{"formula": "Be3Mg", "sg": "No. 187", "xc": "DFT (PBEsol)", "computed Eg [eV]": 0.0}
{"formula": "NaSr2AsI2", "sg": "No. 187", "xc": "GW (G₀W₀@LDA)", "computed Eg [eV]": 1.4}
{"formula": "Ni2AsSb", "sg": "P-6m2", "case": "at 8 GPa", "xc": "DFT (PBE)", "computed Eg [eV]": 0.0}
{"formula": "Sc3B4N7", "sg": "No. 8", "case": "at 2 gigapascals", "xc": "PBE0", "computed Eg [eV]": 2.4}
{"formula": "Au3CuSn4", "sg": "C2/m", "case": "-3% biaxial strain in the (001) plane, other dimensions held", "xc": "DFT (PBE)", "computed Eg [eV]": 0.0}
{"formula": "lanthanum zirconate", "sg": "No. 227", "xc": "HSE06@PBE", "computed Eg [eV]": 5.7}
{"formula": "Ba5Ge3H", "sg": "No. 140", "xc": "revPBE", "computed Eg [eV]": 0.0}
{"formula": "RuAsP", "sg": "No. 31", "xc": "PBE0", "computed Eg [eV]": 1.7, "lab value": "RuAsP (phase not stated): optical gap 0.8 eV (298 K, approximate, sintered powder, diffuse reflectance)"}
{"formula": "GaAl2N3", "sg": "No. 156", "case": "+1% biaxial strain parallel to (0001), zero out-of-plane strain", "xc": "PBE+D3", "computed Eg [eV]": 2.7, "lab value": "GaAl2N3 (alloy, P63mc): band gap 4.87 eV (film, optical transmittance and reflectance)"}
{"formula": "WNbSe2Te2", "sg": "P3m1", "case": "-0.8% biaxial strain in the (0001) plane", "xc": "rev-vdW-DF2", "computed Eg [eV]": 0.0}
{"formula": "ordered Sn0.5Si0.5O2", "sg": "No. 216", "xc": "DFT (PBE)", "computed Eg [eV]": 3.0}
{"formula": "AgInO3", "sg": "No. 160", "case": "at the lattice parameters of CuInO3", "xc": "DFT (PBE)", "computed Eg [eV]": 0.0}
{"formula": "ordered Mg0.5Cd0.5GeO2", "sg": "No. 6", "xc": "HSE06@PBE", "computed Eg [eV]": 2.9}
{"formula": "CdCl2-type cobalt(II) chloride", "sg": "No. 166", "case": "uniaxial strain ε = +0.8% along [11-20]", "xc": "B3LYP", "computed Eg [eV]": 4.0, "lab value": "unstrained CoCl2 (R-3m): optical gap 3.35 eV (single crystal, charge-transfer absorption edge)"}
{"formula": "MgCdZn4O6", "sg": "No. 8", "case": "uniaxial strain ε = -0.8% along [010]", "xc": "DFT (PBE)", "computed Eg [eV]": 0.8}
{"formula": "Bi2SeTe2", "case": "nanosheet", "xc": "hybrid DFT (HSE06)", "computed Eg [eV]": 1.4}
{"formula": "PbCd5S3Se3", "sg": "Cm", "xc": "r2SCAN0", "computed Eg [eV]": 2.5}
{"formula": "Mo2SeTe3", "case": "sheet, +0.5% uniaxial strain in its plane, at right angles to a shortest lattice vector", "xc": "DFT (r2SCAN)", "computed Eg [eV]": 1.3}
{"formula": "silver thiogallate", "sg": "No. 160", "xc": "rSCAN", "computed Eg [eV]": 1.0, "lab value": "AgGaS2 (I-42d): band gap 2.62 eV (298 K)"}
{"formula": "BaLaMn2Sb4", "sg": "No. 107", "case": "biaxially strained by +1.2% in the (110) plane", "xc": "DFT (PBE)", "computed Eg [eV]": 0.0}
{"formula": "stannic oxide", "sg": "No. 137", "case": "at the lattice parameters of ZrO2", "xc": "DFT (r2SCAN)", "computed Eg [eV]": 1.6, "lab value": "unstrained SnO2 (phase not stated): band gap 3.6 eV (macroscopic bulk)"}
{"formula": "InGa2N3", "sg": "No. 186", "xc": "HSE06@PBE", "computed Eg [eV]": 1.5}
{"formula": "K2PtSeS", "sg": "No. 47", "xc": "PBE0@PBE", "computed Eg [eV]": 2.8}
{"formula": "RhCu", "sg": "No. 194", "case": "at the lattice parameters of CoCu", "xc": "DFT (PBEsol)", "computed Eg [eV]": 0.0}